DFT results

r²SCAN gives Mg$_{5}$PtV$_{12}$O$_{36}$ [C2/m, #12] (spin-unpolarized) an atomic volume of 11 Å^3/atom.
r²SCAN gives CoGe (cobalt monogermanide) [P$\bar{6}$2m, #189] an atomic volume of 13 Å^3/atom.
r²SCAN gives WRe2N3 [P4/mmm] an atomic volume of 11 Å^3/atom.
r²SCAN predicts that Li2Zr7N10 [C2/m] has an atomic volume of 13 Å^3/atom.
HSEsol gives Sn(SeO$_{4}$)$_{2}$ (tin(IV) selenate) [P$\bar{3}$, #147] an atomic volume of 14 Å^3/atom.
r²SCAN predicts that LiZn$_{2}$GaO$_{4}$ [Pmn2$_{1}$, #31] has an atomic volume of 11 Å^3/atom.
PBEsol gives Y$_{2}$Tc$_{3}$Ir [P6$_{3}$/mmc, #194] an atomic volume of 18 Å^3/atom.
r²SCAN gives PrPt$_{4}$B [P6/mmm, #191] an atomic volume of 17 Å^3/atom.
r2SCAN+rVV10 predicts that Bi2Se3 [P63mc] has an atomic volume of 29 Å^3/atom. Measurements on Bi2Se3 (R-3m) find a volume of 28.38 Å³/atom (diffraction).
r²SCAN predicts that Mn$_{2}$AlC [P$\bar{3}$m1, #164] has an atomic volume of 11 Å^3/atom.
HSE06 gives Ba$_{3}$GeO$_{5}$ [P4/ncc, #130] an atomic volume of 18 Å^3/atom.
r²SCAN gives Cu$_{7}$Se$_{4}$ [Pnma, #62] an atomic volume of 17 Å^3/atom.
r2SCAN+rVV10 predicts that Cs$_{2}$Pt$_{2}$In [Immm, #71] has an atomic volume of 30 Å^3/atom.
r²SCAN predicts that Ra$_{6}$Pt$_{2}$Se [C2/m, #12] has an atomic volume of 52 Å^3/atom.
r²SCAN predicts that W8CoAl [Cmmm] has an atomic volume of 15 Å^3/atom.
r²SCAN predicts that Cs$_{2}$MgBr$_{2}$Cl$_{2}$ [I4/mmm, #139] has an atomic volume of 35 Å^3/atom.
r2SCAN+U+rVV10 gives Fe$_{4}$Ge(BO$_{3}$)$_{4}$(SO$_{4}$)$_{2}$ [P$\bar{3}$, #147] an atomic volume of 10 Å^3/atom.
HSE06 gives Se$_{2}$S [C2, #5] an atomic volume of 34 Å^3/atom.
r²SCAN gives HfAu$_{2}$ [I4/mmm, #139] an atomic volume of 18 Å^3/atom.
r²SCAN predicts that ReTcO [P6$_{3}$mc, #186] has an atomic volume of 13 Å^3/atom.
r²SCAN gives Li$_{3}$N (lithium nitride) [P6$_{3}$/m, #176] an atomic volume of 10 Å^3/atom. Experiment gives Li3N (P6/mmm) a volume of 11.36 Å³/atom (diffraction).
r2SCAN+rVV10 gives HfGeO4 [I41/a] an atomic volume of 10 Å^3/atom. Measurements on HfGeO4 (I41/a) find a volume of 10.34 Å³/atom (diffraction).
r2SCAN+rVV10 predicts that BiIn$_{2}$O$_{2}$F$_{5}$ [Pnma, #62] has an atomic volume of 13 Å^3/atom.
r2SCAN+rVV10 predicts that La$_{2}$CoSi [R3m, #160] has an atomic volume of 27 Å^3/atom.